Simulation summary

When a two-dimensional (2D) nanosheet of B2S2Te is calculated with DFT-r2SCAN, the density of states N(E) averaged over approximately EF ± 0.2 eV is 0.293 states/eV per atom.
When a two-dimensional (2D) nanosheet of CrPI is calculated with DFT-HSE06, the magnetization M is 0.67 Bohr magnetons per atom.
We ran PBE+D3(BJ) on a two-dimensional (2D) nanosheet of GaInS2 (double layer, 180° relative rotation, S facing a hollow of the other layer) (remark: doubtful) and found that its ionisation energy is 5.67 eV.
We ran HSE06@PBE on SnCsI2Br in Pmmm, no. 47 and found that its theoretical Eg is 1.89 eV. In the lab, SnCsI2Br (phase not stated) shows an optical gap of 1.37 eV (Tauc plot).
When BaPbHfSnO6 in P4mm (1 + 1 superlattice) is calculated with vdW-DF-cx (remark: doubtful: it includes the strain energy of another functional's geometry), the formation energy from the elements is -2.56 eV/atom.
We ran revPBE on GaAlO3 in Cm and found that its CBM effective mass is 0.30 mₑ.
When Co2Pd2BiSbAs2 in Pmm2 (2 + 2 superlattice) is calculated with DFT-r2SCAN, the density of states N(E) averaged over approximately EF ± 0.4 eV is 0.618 states/eV per atom.
When a two-dimensional (2D) nanosheet of CoBr2 (2L, θ = 180°, Br aligned over a deeper Br atom) is calculated with LDA+U, the ionisation energy is 6.62 eV.
When Mo4Nb2WNi in P4/nmm, no. 129 (2:2 superlattice) is calculated with PET-OMat-S (machine-learned potential), the Voigt–Reuss–Hill shear modulus is 75.09 GPa and the E_Hill is 201.7 GPa.
We ran PBE+D3(BJ) on Sn2S2TeSe in P3m1 (2 + 2 superlattice) and found that its theoretical Eg is 0.00 eV.
We ran DFT (LDA) on a sheet of Pt2STe (two layers, turned 180°, S over Te) (remark: doubtful) and found that its work function is 4.83 eV.
When TiClF in P63/mmc, no. 194 is calculated with SCAN, the density of states N(E) averaged over approximately EF ± 0.4 eV is 0.671 states/eV per atom, the degree of spin polarisation around EF is 48.69 % and the largest on-site spin moment is 1.015 Bohr magnetons.
We ran PET-OMat-S (machine-learned potential) on Al2YSi2 in P-3m1, no. 164 and found that its volume is 20.1 Å³/atom. When Al2YSi2 (P-3m1) is measured, the volume is 20.06 Å³/atom (diffraction).
We ran WC on a two-dimensional (2D) nanosheet of MoS2 and found that its EA is 4.18 eV.
When a two-dimensional (2D) nanosheet of GaInSe2 (bilayer, one layer rotated by 180°, Se directly above In) is calculated with PBE+D3(BJ), the bilayer binding energy is 0.293 J/m².
We ran EAM (force field) on PtNiFe6 in P4/mmm, no. 123 (2:2 superlattice) (remark: doubtful: it relaxed to a cell whose proportions differ from the given one's by over 8%) and found that its volume is 11.6 Å³/atom.
When ScTaRu2 in Fm-3m is calculated with DFT-PBEsol, the theoretical Eg is 0.00 eV.
We ran DFT-PBE on Cu2TlInS4 in I-4 and found that its theoretical Eg is 0.00 eV.
When a two-dimensional (2D) nanosheet of MoTe2 (bilayer, 180° twist, Te on top of Te) is calculated with HSE06@PBE, the ionisation energy is 4.97 eV.
When a sheet of MnS2 is calculated with DFT-r2SCAN (remark: not the ground state), the ionisation energy is 5.77 eV.
When Cd2SSe in P-4m2, no. 115 is calculated with PET-MAD-S 1.6 (machine-learned potential), the volume is 27.0 Å³/atom.
When Co2Al2WTi in P-4m2, no. 115 (2:2 superlattice) is calculated with MACE-MPA-0 (machine-learned potential), the Voigt–Reuss–Hill shear modulus is 91.30 GPa and the E_Hill is 235.5 GPa.
We ran DFT (LDA) on a two-dimensional (2D) nanosheet of GaSe (remark: doubtful: it includes the strain energy of another functional's geometry) and found that its formation energy from the elements is -0.50 eV/atom.
We ran PET-OMat-S+D3(BJ) (machine-learned potential) on In2Al2SSe3 in P3m1 and found that its volume is 25.8 Å³/atom.